Crystal	Space group	Method	Remark	Volume per atom [Å³/atom]	measured
Cr2Ga2SeS5	Cm	rev-vdW-DF2	-	19.7	-
MnCu3Fe2Ge6	C2/m	r2SCAN meta-GGA	-	15.1	-
Ca4MnCoTa2O12	P-1	SevenNet-0 (machine-learned potential)	-	12.0	-
CsRbAg2S6	C2	PET-OMat-S+D3(BJ) (machine-learned potential)	-	26.5	-
Ti3Mo2Rh	P4/mmm	DFT (PBEsol)	-	15.0	-
AgGaP2SeS5	P1	HSE06+D3	-	21.3	-
W2Co3Cu3	R32	r2SCAN meta-GGA	-	12.1	-
K2PdH6	Fm-3m	PET-MAD-S 1.6 (machine-learned potential)	-	14.7	-
HfNbCoSi2	C2/m	MACE-MPA-0 (machine-learned potential)	-	14.9	-
TaTi3Mn8Al4	Pm-3m	DFT (PBEsol)	-	12.8	-
Y2Sc4AsS5	P1	DFT (PBEsol)	-	18.7	-
SrAg2SbAs	P4/nmm	PET-MAD-S 1.6 (machine-learned potential)	-	24.2	-
CsHg2TlTe3Se	P1	DFT (PBEsol)	-	37.9	-
Zr3N2	Immm	HSE12s	-	14.4	-
TiPtAuCu	I-4m2	DFT (PBEsol)	-	14.5	-
Y2Si3	C2/m	DFT (PBEsol)	-	19.2	-
ZrTiSn2Te8	Cm	r2SCAN+rVV10	-	31.3	-
Ga6Al2As7Sb	Cm	DFT (PBEsol)	-	23.7	-
CuAgIn12Bi2	I4/mmm	GAM	-	26.7	-
Nb6IrAu	Pm-3	HSE06 hybrid DFT	-	17.2	-
RuPd3Si2Ge2	Pm	PET-MAD-S 1.6 (machine-learned potential)	-	15.1	-
Ni2Si	P-62m	DFT-LDA	-	10.4	Ni2Si (P63/mmc): volume = 10.51 Å³/atom (diffraction)
Rh3Sn	Pm-3m	PET-OMAD-S (machine-learned potential)	-	14.9	-
L21 ZrNi2In	-	PET-MAD-S 1.6 (machine-learned potential)	-	15.4	-
PdSi3P2	P1	HSE06 hybrid DFT	-	17.0	-
PbFCl-type NdSF	-	SevenNet-l3i5 (machine-learned potential)	-	18.2	volume = 17.76 Å³/atom (diffraction)
La2Pd3Zn6	P-62m	PET-OMat-S (machine-learned potential)	-	19.7	-
Hf2Ti2N	Cmmm	DFT (PBEsol)	doubtful: it relaxed to a cell whose proportions differ from the given one's by over 8%	16.2	-
BaAgO2	Cmmm	HSEsol	-	16.1	-
Hf8In3GaC4	Imm2	r2SCAN meta-GGA	-	17.2	-
NiZn2Al6	P-62m	DFT (PBEsol)	-	15.0	-
Zr2IrPtSi2	Pmn21	MACE-MPA-0 (machine-learned potential)	-	16.4	-